compound & symmetry & case & theory & remark & result & measured \\
\hline
NbW2Mo & Pmmm & -1.5% biaxial strain in the (001) plane, other dimensions held & PBE & doubtful & strain energy Es 14.81 meV/atom & - \\
cubic strontium zirconium oxide & Pm-3m & at 4.5 GPa & HSE06 & - & calculated lowest direct band-gap energy E_dir 5.300 eV & - \\
HgCdSeTe & Pmm2 & - & PET-MAD-S 1.6 (machine-learned potential) & - & mean atomic volume 32.3 Å³ per atom & - \\
ZrWC2 & P-6m2 & - & SevenNet-0 (machine-learned potential) & - & formation energy -0.17 eV per atom & - \\
CdHgSTe & P2 & -1.5% biaxial strain in the (100) plane & PBE & - & mean atomic volume 27.8 Å³ per atom & - \\
Te2MoO9 & Cmmm & - & PBEsol & doubtful & mh* (harmonic average over directions) 1.511 m₀ & - \\
RbCuCoF5 & Imma & - & r2SCAN & - & magnetization M 0.39 μB/atom & - \\
Ba & Im-3m & - & revPBE & - & electronic density of states near the Fermi level (within about 0.2 eV) 1.322 states/eV per atom; shear modulus (VRH average) 5.56 GPa; E_VRH 13.26 GPa; elastic stiffness c11 10.07 GPa; elastic stiffness c12 5.73 GPa; elastic stiffness c44 10.23 GPa & shear modulus = 5 GPa, Young's modulus = 12.7 GPa (293 K, low reliability), C11 = 12.6 GPa (single crystal), C12 = 8 GPa (single crystal), C44 = 9.5 GPa (300 K, inelastic neutron scattering) \\
Ga5ScN6 & R3 & - & AM05 & - & calculated lowest direct band-gap energy E_dir 2.266 eV & - \\
GeSi3 & P3m1 & -2% biaxial strain in the (10-10) plane & r2SCAN & doubtful: the gap is so narrow that the bands may be crossed or inverted & calculated lowest direct band-gap energy E_dir 0.778 eV & - \\
Sr2In2GaPb & P3m1 & - & PBE & - & formation energy -0.41 eV per atom & - \\
CuMnV2Se7 & C2 & on the lattice of CuMnV2S7 & PBEsol & - & magnetization M 0.33 μB/atom & - \\
Be5Hf & P6/mmm & +4.5% shear strain between [1-100] and [0001] & PBE & - & mean nearest-neighbour (NN) spacing 2.206 Å; shortest Hf nearest-neighbour distance 2.615 Å; maximum distance from Hf to its first-shell neighbors 2.898 Å & - \\
NaAuC2N2 & R-3 & at 2.5 GPa & PBEsol & - & CBM effective mass 0.10 m₀ & - \\
ScGa2AlO6 & R3 & - & HSE03 & - & calculated lowest direct band-gap energy E_dir 5.638 eV & - \\
Hf2GeO6 & P-3m1 & - & PBE & - & CBM effective mass 0.82 m₀ & - \\